Simulation summary

Within PBEsol+DMFT, trigonal Mn2Ga2S5 (No. 164) (remark: not the ground state) is found to have a calculated band-gap energy of 0.76 eV. Measurements on it find a band gap of 1.58 eV (powder, diffuse reflectance). monoclinic CuAg2Sn (No. 12) was studied in LDA, where its calculated band-gap energy equals 0.00 eV. Within HSE, orthorhombic CaHg (No. 63) is found to have a calculated band-gap energy of 0.00 eV. When CaHg (B2 (CsCl type), Pm-3m) is measured, the band gap is 0 eV (a metal, no gap). orthorhombic ordered Cd0.5Hg0.5S (No. 26) was studied in LDA (remark: doubtful: the gap is so narrow that the bands may be crossed or inverted), where its calculated band-gap energy equals 0.12 eV. Ruddlesden–Popper NaLaTiO4 was studied in HSE, where its calculated band-gap energy equals 4.25 eV. Within HISS+SOC, orthorhombic SrAg2GeS4 (No. 23) (constrained to the BaAg2GeS4 lattice) (remark: doubtful) is found to have a calculated band-gap energy of 2.13 eV. In the lab, unstrained SrAg2GeS4 (tetragonal Ag2BaGeS4 type, I-42m) shows a band gap of 1.73 eV (powder, diffuse reflectance). TiPtHg (P4/nmm) (+1.2% shear strain between [100] and [001]) was studied in HSE, where its calculated band-gap energy equals 0.00 eV. Within HISS, orthorhombic VMoN2 (No. 38) is found to have a calculated band-gap energy of 0.00 eV. In5GaAl2O12 (P1) (+1% biaxial strain in the (100) plane) was studied in DD-r2SCANH, where its calculated band-gap energy equals 4.48 eV. GeSn6C (P3m1) was studied in AM05, where its calculated band-gap energy equals 0.00 eV. monoclinic Bi2S3 (No. 14) was studied in LDA, where its calculated band-gap energy equals 0.40 eV. Experimentally, Bi2S3 (Pnma) has a band gap of 1.3 eV (298 K). Within HSEsol, Ti4WCo3 (P4/mmm) is found to have a calculated band-gap energy of 0.00 eV. Within BEEF-vdW, rhombohedral La4Mg3Ga (No. 166) (under 2 GPa) is found to have a calculated band-gap energy of 0.00 eV. hexagonal YMgB4 (No. 191) (2/2 superlattice) was studied in HSE, where its calculated band-gap energy equals 0.00 eV. Within HSE, tetragonal LuTeCl (No. 129) is found to have a calculated band-gap energy of 1.35 eV. trigonal BSF (No. 156) (constrained to the BSeF lattice) was studied in HSE06+D3(BJ), where its calculated band-gap energy equals 4.97 eV.